rev-vdW-DF2 run on SnNiO2Cl2 (Pmm2), isolated sheet, 1L finished: maximum site-projected spin moment = 1.502 μ_B
SevenNet-0 (machine-learned potential) run on AgPS3 (C2/m), (110) surface, 11.3 Å film finished: specific surface energy = 0.02 J m-2
PBEsol run on ZnMg2Si2GeP6 (Cm), S on the P site (S_P) (next to 1 Ge, 2 Mg and 1 Zn), 16.7% S doping finished: density of electronic states g(E) within roughly 0.4 eV on either side of the Fermi level = 0.179 states/eV per atom
PET-OMat-S (machine-learned potential) run on GeSiN2O (Cm), neutral N-site vacancy (V_N) (next to 2 Ge and 1 Si), 30 atoms per supercell, pure elements as reference finished: ΔEf = 3.46 eV
MACE-MPA-0 (machine-learned potential) run on BaHg (Pm-3m), (110) surface, 11.6 Å film finished: specific surface energy = 0.32 J m-2
PBEsol run on FeAs4 (C2/c) finished: Debye temperature from elastic wave velocities = 428.0 K
PET-OMAD-S (machine-learned potential) run on WNbO4 (Cmmm), (010) surface plane, thickness t = 14.2 Å finished: specific surface energy = 1.13 J m-2
PBE run on BaSi2 (P6/mmm), (11-20) surface plane, thickness t = 4.1 Å (remark: doubtful: it includes the strain energy of another functional's geometry) finished: specific surface energy = 0.47 J m-2
PBEsol run on ErCsSe4 (P4/nbm) (remark: not the ground state) finished: magnetization M = 0.45 μB per atom
PBEsol run on PtCoTi2Si2 (P21/m) finished: minimum distance between any two atoms = 2.241 Å
PBEsol run on ZnSnO3 (C2/m), (001) surface, 11.8 Å film finished: specific surface energy = 0.69 J m-2
PBE run on CdCaGeP2 (P63mc), (11-20) surface plane, thickness t = 7.9 Å finished: ionisation energy = 4.59 eV
HSE06 run on Pt3PdSc4Sb4 (P-43m) (remark: doubtful: it includes the strain energy of another functional's geometry) finished: enthalpy of mixing ΔH_mix from the F-43m end members ScPdSb and ScPtSb = 1.472 meV per atom
PBE run on Lu3ScGa2Al2O12 (R3) finished: elastic modulus C44 = 72.16 GPa, ω_max(Γ) of the simulation cell = 666.4 1/cm
HSE06 run on rock-salt NaCl (Fm-3m), (110) surface, 11.9 Å film finished: electron affinity χ = 1.59 eV [expt.: NaCl (Fm-3m): electron affinity 0.5 eV (single crystal, from Ag vacuum threshold minus Ag contact barrier, internal photoemission threshold)]
rev-vdW-DF2 run on Cu3Au-type Ir3V, (111) surface plane, thickness t = 11.0 Å (remark: doubtful: it includes the strain energy of another functional's geometry) finished: specific surface energy = 2.91 J m-2
HSEsol run on ilmenite-type MgGeO3 (R-3), (0001) surface plane, thickness t = 9.2 Å finished: computed Eg = 5.51 eV [expt.: bulk MgGeO3 (Pbca): optical gap 5.68 eV (polycrystal, 295 K, diffuse reflectance)]
PBE run on Al5In2 (R-3m), (11-20) surface plane, thickness t = 4.6 Å (remark: doubtful) finished: density of electronic states g(E) within roughly 0.2 eV on either side of the Fermi level = 0.481 states/eV per atom
PBE run on Co4GeSi3 (R3), neutral Co-on-Ge antisite (Co_Ge), 32 atoms per supercell, pure elements as reference (remark: doubtful: it includes the strain energy of another functional's geometry) finished: ΔEf = 0.97 eV
PBEsol run on IrCo6 (R-3) (remark: doubtful) finished: magnetization M = 1.33 μB per atom
PBE run on Hf3TiS8 (P-3m1), sheet, 2 layers finished: ionisation energy = 6.34 eV
vdW-DF-cx run on Al4Ni3 (C2/m), (001) surface plane, thickness t = 4.5 Å (remark: doubtful: it includes the strain energy of another functional's geometry) finished: specific surface energy = 1.88 J m-2
EAM (force field) run on Ni2Pd3Co (C2/m) finished: shear modulus (VRH average) = 53.70 GPa, Young's modulus (Voigt–Reuss–Hill average) = 145.5 GPa, VRH Poisson's ratio = 0.355, polycrystalline longitudinal elastic wave velocity vl = 4.793 km s⁻¹, transverse acoustic velocity vT in polycrystalline form = 2.274 km s⁻¹, Debye temperature from elastic wave velocities = 322.2 K
PBE+U run on SnTiBa2O6 (Fm-3m) finished: volume = 14.0 Å³ per atom
rev-vdW-DF2 run on beta-V2O5 finished: volume = 11.6 Å³ per atom [expt.: V2O5 (Pmmn): volume 12.65 Å³/atom (diffraction)]
mBJ run on ZnMgSe2 (P3m1), As on the Se site (As_Se) (next to 1 Mg and 3 Zn), 1 out of 18 finished: total spin moment per cell = 1 μ_B, maximum site-projected spin moment = 0.284 μ_B
PBE+D3(BJ) run on Sn3SSe5 (R3), isolated sheet, 2 layers thick (remark: doubtful) finished: ionisation energy = 6.08 eV
PBEsol run on AuLa (Cmcm), (010) surface plane, thickness t = 22.7 Å finished: average nearest-neighbor distance = 3.096 Å, film thickness t from the outermost nuclear positions = 20.07 Å, minimum distance between any two atoms = 3.029 Å
MACE-MPA-0 (machine-learned potential) run on AlCu2Ag2 (R3m) finished: elastic modulus C44 = 28.54 GPa, VRH Poisson's ratio = 0.352, polycrystalline longitudinal elastic wave velocity vl = 4.133 km s⁻¹, transverse acoustic velocity vT in polycrystalline form = 1.973 km s⁻¹, Debye temperature from elastic wave velocities = 266.6 K
rVV10 run on In2SeS (R3m), isolated sheet, 1L finished: hole effective mass mh* harmonically averaged over directions = 4.149 m₀
r2SCAN run on Sn8AuNi (C222), (010) surface plane, thickness t = 11.6 Å finished: computed Eg = 0.00 eV
optB88-vdW run on C54 TiGe2, (001) surface plane, thickness t = 10.9 Å (remark: doubtful: it includes the strain energy of another functional's geometry) finished: specific surface energy = 1.55 J m-2